First-principles data

| crystal | symmetry | case | method | remark | result | measured |
|---|---|---|---|---|---|---|
| VNa₂KSe₄ | I4̄2m, tetragonal | - | r²SCAN | - | formation enthalpy -1.1 eV atom⁻¹ | - |
| YbFCl | P4/nmm, tetragonal | under 12 GPa pressure | PBEsol | - | hole eff. mass (directional harmonic avg.) 0.904 m_0; median optical transition energy E_med 10.66 eV | - |
| RuSb₄ | C222₁, orthorhombic | - | SevenNet-l3i5 (machine-learned potential) | - | G_Hill 19.10 GPa; VRH-averaged elastic modulus E 53.07 GPa; Poisson's ratio (Hill) 0.389; longitudinal wave speed cL in a polycrystal 3.730 km/s; polycrystalline transverse sound velocity 1.589 km/s; θD^el 180.9 K | - |
| L12 Fe₃Ge | - | +3% isotropic strain within the (001) plane | r²SCAN | - | mass density 7.974 g/cm3; average nearest-neighbor distance 2.577 Å; minimum distance from Ge to its nearest neighbors 2.577 Å; first-shell Ge bond distance (max.) 2.669 Å; (001) out-of-plane strain -4.245 % | - |
| Zr₃S₂Se₂Te₂ | P3m1, trigonal | P3m1 ordering, 18% unlike pairs | mBEEF | - | density of electronic states g(E) within roughly 0.4 eV on either side of the Fermi level 0.360 states/eV per atom | - |
| Ag₄C₄N₄Te₃S | Pm, monoclinic | +4.5% biaxial (001) strain at constant perpendicular cell length | r²SCAN | - | median optical transition energy E_med 5.624 eV | - |
| ZnSnMg₂O₄ | P2/m, monoclinic | under 8 GPa pressure | r²SCAN | - | calculated energy band gap 0.6 eV | - |
| NbScO₄ | C2/c, monoclinic | - | QSGW | - | calculated smallest direct gap 6.190 eV | NbScO4 (monoclinic wolframite-type, P2/c): band gap = 4.8 eV (powder, UV-vis diffuse reflectance) |
| Co2Pt7 | P-31m | - | EAM (force field) | - | volume 14 A^3/atom | - |
| CdHgSTe | R3m, rhombohedral | +2% isotropic strain within the (0001) plane | PBEsol | - | lowest optical phonon frequency at Γ (imaginary shown as negative) 22.50 cm-1 | - |
| CuPtK₅O₂ | P4/mmm, tetragonal | fixed K₅PtAuO₂ cell | r²SCAN | - | C44 8.54 GPa; Poisson's ratio (Hill) 0.277; longitudinal wave speed cL in a polycrystal 3.703 km/s; polycrystalline transverse sound velocity 2.057 km/s; θD^el 223.7 K | - |
| Pd₂Co₃Fe₃ | P4mm, tetragonal | under 6 GPa pressure | PBEsol | - | net magnetic moment μ 1.7 μ_B/atom | - |
| ordered Ge₀.₅Si₀.₅O₂ | I4₁md, tetragonal | - | r²SCAN | - | lowest optical phonon frequency at Γ (imaginary shown as negative) 199.3 cm-1; average ε∞ 3.599; static refractive index n(0) averaged over directions 1.897; optical birefringence (extraordinary minus ordinary) 0.070 | - |
| Mg₃Au₄Mn | I4/mmm, tetragonal | +2.25% isotropic strain within the (001) plane | PBEsol+SOC | - | density of electronic states g(E) within roughly 0.2 eV on either side of the Fermi level 0.353 states/eV per atom; largest atomic spin magnetic moment 3.818 μ_B; maximum absolute site-resolved orbital moment m_orb 0.037 μ_B | - |
| In₅Ag₈Ni | Amm2, orthorhombic | - | r²SCAN+rVV10 | doubtful: it includes the strain energy of another functional's geometry | formation enthalpy 0.0 eV atom⁻¹ | - |
| AgPt₂PdO₆ | Cmmm, orthorhombic | +1.6% isotropic strain within the (001) plane | r²SCAN | - | first-shell Ag bond distance (max.) 2.580 Å; (001) out-of-plane strain -1.512 % | - |
| WCl3Br | C2/m | at 2 GPa | r²SCAN+D3(BJ) | - | first-shell Br bond distance (max.) 2.634 Å; volume change -7.504 % | - |
| SnY₄Te₄ | C2/m, monoclinic | -0.75% isotropic strain within the (100) plane | MACE-MPA-0 (machine-learned potential) | - | E_strain 0.798 meV/atom; average in-plane stress (tensile positive) -0.520 GPa | - |
| In2Al4P5Sb | P3m1 | - | M06-SX | - | calculated energy band gap 0.9 eV | - |
| SnMoTe₄ | Cmc2₁, orthorhombic | fixed ZrSnTe₄ cell | PBEsol+DMFT | - | maximum long-time d-shell magnetic moment in the paramagnetic phase 0.966 μ_B; highest instantaneous on-site magnetic moment of the d electrons 1.954 μ_B | - |
| In₃Rh | P4₂/mnm, tetragonal | under 4 GPa pressure | OFR2 | - | density of electronic states g(E) within roughly 0.4 eV on either side of the Fermi level 0.294 states/eV per atom | - |
| Ni₅Co | Cmmm, orthorhombic | - | PBEsol | - | density of electronic states g(E) within roughly 0.2 eV on either side of the Fermi level 1.377 states/eV per atom; spin polarization around the Fermi energy -77.02 %; largest atomic spin magnetic moment 1.707 μ_B; MAE per atom (> 0 for easy axis) 0.002 meV/atom; Ku 0.035 MJ/m³; orbital magnetic moment of the most magnetic element 0.084 μ_B | - |
| C₁₄H₁₂N₂S₄ | P1̄, triclinic | under 4 GPa pressure | MACE-MPA-0+D3(BJ) (machine-learned potential) | - | lowest optical phonon frequency at Γ (imaginary shown as negative) 63.60 cm-1 | - |
| C₂H₁₈CdN₂O₁₂S₂ | P1̄, triclinic | - | HSE06+BSE | - | binding energy Eb of the lowest-energy direct exciton 1.446 eV; optical gap (lowest bright exciton) 5.577 eV; 589 nm refractive index with excitonic contributions included 1.611 | - |
| Ga4BNP4 | R3m | - | MACE-MPA-0 (machine-learned potential) | - | lowest optical phonon frequency at Γ (imaginary shown as negative) 53.92 cm-1 | - |
| AgYIn2I6 | R3 | - | SevenNet-l3i5 (machine-learned potential) | - | incompressibility 6 GPa | - |
| Pt₅Mn₃ | P2/m, monoclinic | - | HISS | - | net magnetic moment μ 0.0 μ_B/atom | - |
| SnHg₅Se₅Te | Pmm2, orthorhombic | - | GAM | - | formation enthalpy -0.1 eV atom⁻¹ | - |
| C₁₆H₁₂O₂Se₉ | P1̄, triclinic | - | vdW-DF3-opt2 | - | volume 14 A^3/atom | - |
| HfMo₄SiN₂ | P6̄m2, hexagonal | - | r²SCAN+rVV10 | - | calculated energy band gap 0.0 eV | - |
| Ti₂PbBaO₆ | Amm2, orthorhombic | under 20 GPa pressure | PET-MAD-S 1.6 (machine-learned potential) | - | volume 11 A^3/atom | - |
| 2H-CuAlO2 | P63/mmc | - | r²SCAN | - | median optical transition energy E_med 4.946 eV | - |